Computed values

GGA-PBEsol predicts that the tantalum carbide(11-20) surface (P6₃/mmc, No. 194) (7.4 Å film) has a computed bandgap of 0.0 eV.
GGA-PBE gives sodium tantalate (Cmcm, No. 63) a computed bandgap of 4.0 eV. When NaTaO3 (perovskite, Pnma) is measured, the band gap is 4.0 eV (approximate).
GGA-PBEsol predicts that the (11-20) surface of HfNbCN (R3m) (9.6 Å film) has a computed bandgap of 0.0 eV.
SCAN predicts that ordered Nb₃Al₀.₅In₀.₅ (Pm-3, No. 200) has a computed bandgap of 0.0 eV.
r2SCAN meta-GGA predicts that Al6Sb2PAs3 (Cm) has a computed bandgap of 1.5 eV.
GGA-PBEsol predicts that Fe2Co4Ni (C2/m) has a computed bandgap of 0.0 eV.
PW91 gives omega-hafnium a computed bandgap of 0.0 eV. In experiments on Hf (P63/mmc), the band gap is 0 eV (a metal, no gap).
HSE06@PBE gives Cd2SeTe (P3m1) a computed bandgap of 0.9 eV.
vdW-DF predicts that a (001) surface slab of iridium (about 10 Å thick, with Pt for the outermost Ir) has a computed bandgap of 0.0 eV.
r2SCAN+rVV10 predicts that ZrW₂TaS₈ (Pmm2, No. 25) has a computed bandgap of 0.0 eV.
HSE06@PBE predicts that thallium gallium telluride (I4/mcm, No. 140) has a computed bandgap of 0.5 eV. Experiment gives it a band gap of 0.84 eV (thermal gap from electrical transport).
r2SCAN meta-GGA predicts that Ti₂CaBaO₆ (P4/mmm, No. 123) has a computed bandgap of 2.1 eV.
GGA-PBEsol gives the Al₄Cu(001) surface (Immm, No. 71) (21.1 Å film) a computed bandgap of 0.0 eV.
rev-vdW-DF2 gives Re₂YSiC (Cmcm, No. 63) a computed bandgap of 0.0 eV.
r2SCAN meta-GGA gives ordered InAs₀.₈Sb₀.₂ (I-4m2, No. 119) a computed bandgap of 0.0 eV.
HSE06@PBE gives the barium hydride(100) surface (Pnma, No. 62) (6.6 Å film) a computed bandgap of 3.6 eV.
HSE06@PBE predicts that WMoO₄Cl₄ (Pm, No. 6) has a computed bandgap of 3.4 eV.
GGA-PBE gives Mn₆NdSi₆ (P6/mmm, No. 191) (remark: doubtful) a computed bandgap of 0.0 eV.
revPBE gives the Heusler-type trimanganese silicide(110) surface (6.0 Å film) (remark: doubtful) a computed bandgap of 0.0 eV. When bulk Mn3Si (Fm-3m) is measured, the band gap is 0 eV (metallic, no gap).
PBE0@PBE gives ZnCdTe2 (I-42d) a computed bandgap of 2.4 eV.
AM05 gives the (110) surface of L10 FePd (P4/mmm) (9.6 Å film) a computed bandgap of 0.0 eV.
HSE06@PBE gives θ-Al2O3 (C2/m) a computed bandgap of 6.5 eV. Experimentally, Al2O3 (C2/m) has a band gap of 7.4 eV (θ).
GGA-PBE gives the (100) surface of ZrOSe (P4/nmm) (5.5 Å film) a computed bandgap of 0.9 eV.
GGA-PBE gives the KRbGeF₆(11-20) surface (P3m1, No. 156) (8.8 Å film) a computed bandgap of 5.3 eV.